Simulation summary

[HSE06@PBE] Al3Ga3As4P2 in Cm: computed smallest direct gap = 2.090 eV
[HSE06+D3(BJ)] NaBiS2 (sodium bismuth disulfide) in No. 166: computed smallest direct gap = 2.261 eV [observed: NaBiS2 (alloy, Fm-3m): band gap = 1.4 eV (nanostructure, optical absorption)]
[r²SCAN] Ca4SbBiO in No. 107: computed smallest direct gap = 1.526 eV
[optB88-vdW] ordered Hf0.5Ti0.5O2 in No. 12: computed smallest direct gap = 2.995 eV